hexagonal gallium nitride, r2SCAN-optimized structure by LC-ωPBE → calculated E_gap 8.5 eV; vs experiment: band gap 3.4 eV (hexagonal)
NbCuCs2Se4 in Fddd, geometry optimized at the r²SCAN+rVV10 level by r2SCAN0 → calculated E_gap 3.4 eV
Hg3Tl2S4 in C2/c, geometry optimized at the r²SCAN+rVV10 level by DFT-HSE06 → calculated E_gap 2.3 eV; vs experiment: optical gap 2.05 eV (at an unstated temperature)
CsSbSe2 in P21/c by DFT-HSE06 → calculated E_gap 2.0 eV